DFT results

Calculations on BiTiRuO6 in P312 with r2SCAN meta-GGA yield a V/N of 12.6 A^3/atom.

Calculations on Ti2CaO5 in Cmcm with r2SCAN meta-GGA yield a V/N of 11.7 A^3/atom.

Calculations on Ga3RhYGe in Cmcm with r2SCAN meta-GGA yield a V/N of 17.9 A^3/atom.

With r2SCAN meta-GGA, we obtain for NiSc2Ge in P21/m a V/N of 17.8 A^3/atom.

Calculations on Sc5Ge2 in C2/c with r2SCAN meta-GGA yield a V/N of 21.8 A^3/atom.

Calculations on Mg2Ge2AsP3 in C2 with r2SCAN+rVV10 yield a V/N of 22.5 A^3/atom.

Calculations on Zr4AuIn3 in P4/mmm with r2SCAN meta-GGA yield a V/N of 21.3 A^3/atom.

With r2SCAN meta-GGA, we obtain for NbAlO4 in P2/c a V/N of 10.0 A^3/atom.

With HSE06 hybrid DFT, we obtain for NiK2P2 in Cmcm a V/N of 24.8 A^3/atom. Experiment gives it a volume of 24.76 Å³/atom (diffraction).

With r2SCAN+rVV10, we obtain for GaZnBa3 in Cmcm a V/N of 38.7 A^3/atom.

Calculations on TiMgLi2O4 in C2 with HSE06 hybrid DFT yield a V/N of 8.9 A^3/atom.

With r2SCAN meta-GGA, we obtain for CsCl-type AgSc a V/N of 19.9 A^3/atom. Experiment gives AgSc (Pm-3m) a volume of 19.86 Å³/atom (diffraction).

Calculations on HfTa3N6 in P21/m with r2SCAN meta-GGA yield a V/N of 10.9 A^3/atom.

With r2SCAN meta-GGA, we obtain for Sn2Zn2Sb3As in C2 a V/N of 29.9 A^3/atom.

Calculations on RbIn3O5 in Pnma with r2SCAN meta-GGA yield a V/N of 15.2 A^3/atom.

Calculations on CdBa2Ge3 in Fmmm with r2SCAN meta-GGA yield a V/N of 29.1 A^3/atom.